Computed values

In the lab, CuInW2O8 (C2/c) shows a = 9.658, b = 11.65, c = 4.986 Å (X-ray diffraction, on the paper's own axes). When CuInW₂O₈ [C2/c] is calculated with DFT-PBEsol, the a is 9.533 Å, the unit-cell edge length b is 11.62 Å, the unit-cell edge length c is 4.969 Å, the calculated density is 8.137 g/cm³, the nearest-neighbor distance averaged over all atoms is 1.897 Å and the conventional unit cell angle β is 91.60 °.

We ran rVV10 on GeAs₁₁Te₁₈ [Cm] and found that its a is 14.64 Å, its unit-cell edge length b is 12.32 Å and its unit-cell edge length c is 10.19 Å.

When Ta₂W₃Mo [Cmm2] is calculated with DFT-PBEsol, the a is 3.175 Å, the unit-cell edge length b is 4.545 Å and the unit-cell edge length c is 13.49 Å.

We ran DFT-r2SCAN on Mn_Zn (site 2 of 2) in CdHgZn₂S₄ [P3m1] (site fraction 1/8) and found that its a is 3.980 Å, its unit-cell edge length c is 13.21 Å, its avg. dopant–NN distance (4 neighbors) is 2.435 Å and its relative change in volume per atom is 0.706 %.

When Sn substituting for Bi in InBi [P4/nmm] (6.25% Sn) is calculated with DFT-PBEsol, the a is 4.861 Å, the unit-cell edge length c is 4.886 Å, the avg. dopant–NN distance (4 neighbors) is 3.126 Å and the relative change in volume per atom is -0.984 %.

In the lab, ScRh (Pm-3m) shows a = 3.206 Å (CsCl type). We ran DFT-r2SCAN on B2 ScRh [Pm-3m] and found that its a is 3.211 Å.

We ran DFT-PBEsol on Sn2SeTe [R-3m] and found that its a is 4.331 Å and its unit-cell edge length c is 21.12 Å.

We ran PBE+D3(BJ) on Ga_Sn in CdI2-type stannic selenide (site fraction 1/9) and found that its a is 3.849 Å, its unit-cell edge length c is 5.811 Å, its avg. dopant–NN distance (6 neighbors) is 2.651 Å and its relative change in volume per atom is -2.658 %.

When Al substituting for Pb in a sheet of PbSb2Te4 (1 in 4) is calculated with DFT-PBEsol, the a is 4.298 Å, the out-of-plane distance between the outermost atoms is 11.04 Å, the avg. dopant–NN distance (6 neighbors) is 2.928 Å and the per-atom area change ΔA/A0 is -0.351 %.

When In_Sn (site 2 of 3) in SnSiC₂ [P3m1] (site fraction 1/12) is calculated with DFT-PBEsol, the a is 3.312 Å, the unit-cell edge length c is 16.47 Å, the avg. dopant–NN distance (4 neighbors) is 2.161 Å and the relative change in volume per atom is -0.109 %.

Measurements on Fe3Si (Fm-3m) find a = 5.653 Å. When Fe3Si [Fm-3m] is calculated with DFT (LDA), the a is 5.470 Å.

When TaNbN2 [Pmm2] is calculated with DFT-r2SCAN, the a is 2.883 Å, the unit-cell edge length b is 2.947 Å, the unit-cell edge length c is 10.21 Å, the calculated density is 11.56 g/cm³, the nearest-neighbor distance averaged over all atoms is 2.223 Å and the separation of the closest pair of atoms is 2.210 Å.

When Li₃Fe₃TeO₈ [R3̄m] is calculated with DFT-PBEsol, the a is 6.042 Å and the unit-cell edge length c is 14.66 Å.

In experiments on VP (P63/mmc), a = 3.18, c = 6.22 Å (powder X-ray diffraction) and the density is 4.7 g/cm³ (NiAs type, 298 K). We ran DFT-PBE on NiAs-type vanadium monophosphide [P6₃/mmc] and found that its a is 3.137 Å, its unit-cell edge length c is 6.265 Å, its calculated density is 5.094 g/cm³, its nearest-neighbor distance averaged over all atoms is 2.395 Å and its separation of the closest pair of atoms is 2.395 Å.

We ran DFT-r2SCAN on As_Si (next to 1 Co and 3 Ni) in Co₂NiSi₆ [P3̄m1] (As doping level: 4.17%) and found that its a is 3.774 Å, its unit-cell edge length c is 9.274 Å, its avg. dopant–NN distance (4 neighbors) is 2.329 Å and its relative change in volume per atom is 0.838 %.

When Mo substituting for Cr in TiCrN2 [P4/mmm] (12.5% Mo) is calculated with DFT-PBEsol, the a is 2.944 Å, the unit-cell edge length c is 4.154 Å, the avg. dopant–NN distance (6 neighbors) is 2.139 Å and the relative change in volume per atom is 0.765 %.